DFT results

- Te6O11Cl2 [P2_1, no. 4]: HSE06 hybrid DFT calculated band gap 4.14 eV
- Al2Cs2As2O7 [P-3m1, no. 164]: a calculation of effective masses (r2SCAN on HSE06's structure, without spin-orbit coupling) hole mass in the lightest direction 5.72 mₑ, holes' distance to the next band at their edge 0.04 eV, electrons' least distance to the next band, among the states near their edge 0.84 eV, holes' least distance to the next band, among the states near their edge 0.00 eV
- Cs3Nb(O2)4 [I-42m]: r2SCAN meta-GGA electronic permittivity by r2SCAN 2.88
- CeCo4B4-type Rh4YB4: r2SCAN meta-GGA volume 11.6 Å³/atom; vs expt.: volume = 11.59 Å³/atom (diffraction)
- PtTl2I6 [Fm-3m, no. 225]: r2SCAN meta-GGA volume 38.3 Å³/atom
- ThCr2Si2-type Ni2KSe2: r2SCAN meta-GGA formation energy -0.63 eV/atom
- TiCu4Te4 [P-43m, no. 215], temperature: 300: r2SCAN meta-GGA lattice thermal conductivity along c at 300 K by the Boltzmann equation in r2SCAN 5.01 W/(m K)
- Ti4Pb3SrO12 [I4mm, no. 107], temperature: 300, bands: hse06, carriers: holes, doping: 19: r2SCAN's bands fitted to HSE06's (with spin-orbit coupling) band gap of the bands used, in HSE06 with spin-orbit coupling 3.17 eV
- RbAuI4O12 [C2, no. 5]: at 0 K, r2SCAN largest clamped Pockels coefficient r 9.05 pm/V, largest clamped n³r 67.7 pm/V, clamped n³r over the permittivity along the field in the best direction 8.11 pm/V
- BiTeCl [P21/m]: HSE06 hybrid DFT calculated least direct gap 1.75 eV; vs expt.: BiTeCl (polar hexagonal layered, P63mc): band gap = 0.7 eV (optical spectroscopy)
- RuSb2Te [P2_1/c, no. 14], element: Sb: r2SCAN+rVV10, harmonic lowest optical phonon at Γ (negative if imaginary) by r2SCAN 58 cm⁻¹, highest phonon at Γ without the LO shift by r2SCAN 253 cm⁻¹, lowest phonon among the waves that double the cell (negative if imaginary) by r2SCAN 44 cm⁻¹, most imaginary phonon (negative, or 0 if there is none) by r2SCAN 0 cm⁻¹, top of the phonon spectrum by r2SCAN 264 cm⁻¹, mean phonon frequency by r2SCAN 157 cm⁻¹
- AlHgS2 [C2/m, no. 12]: r2SCAN+D4 volume 23.6 Å³/atom
- CrOBr (chromium oxide bromide) [Pmmn, no. 59]: r2SCAN+rVV10 formation energy -1.80 eV/atom
- AlLaCaO4 [I4mm, no. 107]: r2SCAN meta-GGA density 5.30 g/cm³, energy above competing phases 29 meV/atom, cohesive energy 6.47 eV/atom
- TlHS [P2_1, no. 4]: r2SCAN meta-GGA mean electron effective mass 0.47 m_e
- Ti3Al (trititanium aluminide) [P6_3/mmc, no. 194]: PBEsol with the coupling to phonons Sommerfeld coefficient γ 5.45 mJ/(mol K²)
- AuPd2BaP [P4/nmm, no. 129]: r2SCAN meta-GGA density 9.30 g/cm³, energy above competing phases 25 meV/atom, cohesive energy 4.17 eV/atom, states at Fermi level 0.58 per eV per atom
- Zn2Li2SiTe5 [C2, no. 5]: HSE06 hybrid DFT calculated least direct gap 2.46 eV
- TlNi3CsSe2 [R-3m, no. 166]: r2SCAN meta-GGA density 6.12 g/cm³, energy above competing phases 107 meV/atom, cohesive energy 3.54 eV/atom, states at Fermi level 0.09 per eV per atom
- MoZnCa2N4 [I-4, no. 82]: r2SCAN meta-GGA formation energy -0.87 eV/atom
- CuAsP [P21/c]: r2SCAN, of the electrons alone, at long wavelengths refractive index 4.010, birefringence 0.221
- delafossite silver aluminum oxide [R-3m, no. 166]: r2SCAN meta-GGA density-of-states mass of the electrons 0.65 mₑ, electron mass in the lightest direction 0.27 mₑ, electron mass in the heaviest direction 1.06 mₑ, electrons' distance to the next band at their edge 5.00 eV, density-of-states mass of the holes 9.54 mₑ, hole mass in the lightest direction 1.32 mₑ
- In2ZnSe2S2 [C2, no. 5]: r2SCAN meta-GGA mean electron effective mass 0.19 m_e
- GaPtMg [F-43m, no. 216], wavelength: 633, thickness: 10: DFT (PBEsol) chroma C* 13, share of sunlight that a flat surface absorbs 25 %, transmittance of daylight through a film 10 nm thick 40 %, width of the hyperbolic range of photon energy 0.00 eV, contrast of the reflectance between polarisations at 633 nm 0 points, mean absorption of a small sphere in water from 400 to 700 nm 29.5 μm² per μm³